r2SCAN+U predicts that MgZnMnO4 (P4122) has a shear modulus of 83 GPa and a Young's modulus of 215 GPa.

DFT-r2SCAN gives polar orthorhombic zirconia a shear modulus of 107 GPa and a Young's modulus of 273 GPa. Measurements on ZrO2 (baddeleyite, P21/c) find a shear modulus of 97 GPa. Measurements on ZrO2 (phase not stated) find a Young's modulus of 190 GPa (298 K).

DFT-PBEsol gives Mg2TaN3 (P21/c, monoclinic) a shear modulus of 142 GPa and a Young's modulus of 338 GPa.

r2SCAN+rVV10 predicts that Ba2HfS4 (I4/mmm, tetragonal) has a shear modulus of 34 GPa and a Young's modulus of 86 GPa.

DFT-r2SCAN gives La3MnSi5 (Fdd2, orthorhombic) a shear modulus of 55 GPa and a Young's modulus of 135 GPa.

DFT-r2SCAN gives Ag15Pt2Ir15S32 (P2/m, monoclinic) a shear modulus of 30 GPa and a Young's modulus of 82 GPa.

DFT-r2SCAN gives Y4Zr5W2C8 (C2/m, monoclinic) a shear modulus of 87 GPa and a Young's modulus of 212 GPa.

DFT-r2SCAN gives Sc3B5Sb (Cmcm, orthorhombic) a shear modulus of 49 GPa and a Young's modulus of 123 GPa.

DFT-r2SCAN gives Co24Ni5 (I-43m, cubic) a shear modulus of 61 GPa and a Young's modulus of 166 GPa.

DFT-r2SCAN gives Co3GeAs2 (Pnma, orthorhombic) a shear modulus of 101 GPa and a Young's modulus of 253 GPa.

DFT-r2SCAN predicts that VReSi4 (Cmmm, orthorhombic) has a shear modulus of 195 GPa and a Young's modulus of 453 GPa.

DFT-r2SCAN gives ZrSn2 (Fddd, orthorhombic) a shear modulus of 61 GPa and a Young's modulus of 150 GPa.

r2SCAN+U gives Ni16CoSi7O32 (Cm, monoclinic) a shear modulus of 79 GPa and a Young's modulus of 203 GPa.

DFT-r2SCAN predicts that ordered Mg0.5Zn0.5S (I-42d, tetragonal) has a shear modulus of 27 GPa and a Young's modulus of 71 GPa.

DFT-r2SCAN gives Y2Si3O3N4 (P-421m) a shear modulus of 102 GPa and a Young's modulus of 255 GPa.

DFT-r2SCAN gives K2InNbO5 (Ima2, orthorhombic) a shear modulus of 17 GPa and a Young's modulus of 46 GPa.

DFT-r2SCAN predicts that Ti3Co2Au3 (P4/mmm, tetragonal) has a shear modulus of 46 GPa and a Young's modulus of 125 GPa.

DFT-r2SCAN predicts that BaCrO3 (Pnma, orthorhombic) has a shear modulus of 32 GPa and a Young's modulus of 84 GPa.

DFT-r2SCAN gives Li8PbBi2ZnO12 (P2, monoclinic) a shear modulus of 50 GPa and a Young's modulus of 127 GPa.

DFT-r2SCAN predicts that ordered Ti3In0.5Ga0.5 (P-6m2, hexagonal) has a shear modulus of 36 GPa and a Young's modulus of 98 GPa.

DFT-r2SCAN predicts that YbNiGe (Pnma) has a shear modulus of 49 GPa and a Young's modulus of 127 GPa.

DFT-r2SCAN gives CaZn(CO3)2 (P-4n2, tetragonal) a shear modulus of 27 GPa and a Young's modulus of 72 GPa.

DFT-r2SCAN gives NbCrSi (P-62m, hexagonal) a shear modulus of 113 GPa and a Young's modulus of 279 GPa.

DFT-r2SCAN predicts that ordered Ba0.5Ca0.5Pd2Si2 (P4/nmm, tetragonal) has a shear modulus of 32 GPa and a Young's modulus of 83 GPa.

r2SCAN+U predicts that NiAlCrGeO6 (R3, rhombohedral) has a shear modulus of 124 GPa and a Young's modulus of 316 GPa.

DFT-r2SCAN gives LuNi3Rh3As4 (P-6m2, hexagonal) a shear modulus of 65 GPa and a Young's modulus of 174 GPa.

DFT-r2SCAN predicts that Hf4NbC4N (Cm, monoclinic) has a shear modulus of 205 GPa and a Young's modulus of 488 GPa.

r2SCAN+rVV10 predicts that Sc3Ta3Ru8Sn2 (Pm-3m, cubic) has a shear modulus of 119 GPa and a Young's modulus of 303 GPa.

DFT-r2SCAN gives Ca2SiSe4 (Pnma, orthorhombic) a shear modulus of 17 GPa and a Young's modulus of 44 GPa.

DFT-PBEsol predicts that C16 copper dialuminide has a shear modulus of 44 GPa and a Young's modulus of 116 GPa. As measured, it has a shear modulus of 41.4 GPa (4.2 K, ultrasonic pulse-echo) and a Young's modulus of 110 GPa.

r2SCAN+rVV10 predicts that Sr2HfTe4 (Pbam, orthorhombic) has a shear modulus of 20 GPa and a Young's modulus of 50 GPa.

r2SCAN+rVV10 gives Ta3Te2 (I4/mmm, tetragonal) a shear modulus of 33 GPa and a Young's modulus of 86 GPa.